[GGA-PBEsol] ordered Zr₀.₅Ti₀.₅Si in P2₁/m, under biaxial strain of -1.5% in the (100) plane: theoretical band gap = 0.00 eV
[RPBE] BiCu₃ in Fm-3m: theoretical band gap = 0.00 eV
[HSEsol] ordered W₀.₅Mo₀.₅Se₂ in Pmmn: theoretical band gap = 1.26 eV [experiment: W0.5Mo0.5Se2 (monolayer, P63/mmc): optical gap 1.65 eV (monolayer, 12 K, photoluminescence)]
[GGA-PBE] Zr3TiS8 in Amm2, at 1.5 GPa: theoretical band gap = 0.50 eV
[PBE+D3(BJ)] AuO₂ in Cmcm, uniaxially strained by -0.8% along [100]: theoretical band gap = 0.00 eV
[DFT-LDA] Au₂GeS₃ in Fdd2: theoretical band gap = 0.55 eV
[HSE] LiScAs2O7 in C2: theoretical band gap = 5.36 eV
[GGA-PBE] Pb₅Li₂ in P4/mbm: theoretical band gap = 0.00 eV
[HSE06@PBE] Tl₃AsSe₂S in Cm: theoretical band gap = 0.78 eV
[r2SCAN+rVV10] L12 FePd₃ in Pm-3m: theoretical band gap = 0.00 eV [experiment: band gap 0 eV (a metal, no gap)]
[GW (G0W0 from PBE)] hexagonal Y₂O₃ in P-3m1: theoretical band gap = 5.84 eV [experiment: Y2O3 (Ia-3): band gap 5.6 eV (approximate)]
[GGA-PBE] Fe₂PBr in R3m: theoretical band gap = 0.00 eV
[GGA-PBEsol] AgMo in Cmmm, under biaxial strain of -0.8% in the (001) plane: theoretical band gap = 0.00 eV
[PBEsol+D3] ordered InTe₀.₂₅Se₀.₂₅S₀.₅ in P3m1 (remark: doubtful: the gap is so narrow that the bands may be crossed or inverted): theoretical band gap = 0.02 eV
[GGA-PBE] HfPb₂GeN₄ in Cm, uniaxially strained by +2% along [100]: theoretical band gap = 1.82 eV
[GGA-PBE] Li2MnFeO4 in I-4m2, +2% uniaxial strain along [110], other dimensions held: theoretical band gap = 0.00 eV
[GGA-PBE] tetragonal LaOCl in P4/nmm, -1.5% biaxial strain in the (001) plane: theoretical band gap = 4.03 eV
[HSE] Pb4SSeTe2 in C2: theoretical band gap = 1.06 eV
[HSE06@PBE] ZnBaSe₂ in P3m1, at 2 gigapascals: theoretical band gap = 1.40 eV
[PBE0@PBE] AlB₃N₄ in C2/m, under biaxial strain of +1% in the (001) plane: theoretical band gap = 4.75 eV
[HSE06@PBE] ordered Ta₀.₂₅Nb₀.₇₅N in Pmm2, uniaxially strained by -1.5% along [010]: theoretical band gap = 0.93 eV
[HSE] Ti₂SnS₆ in P-3m1: theoretical band gap = 0.81 eV
[GGA-PBEsol] ordered InP₀.₄As₀.₆ in R3m, under biaxial strain of +0.75% in the (11-20) plane: theoretical band gap = 0.00 eV [experiment: InP0.4As0.6 (alloy, F-43m): band gap 0.79 eV (film, 77 K, photoluminescence)]
[HSEsol] AgCaAs in P6₃/mmc, same cell size and shape as SrAgAs: theoretical band gap = 0.00 eV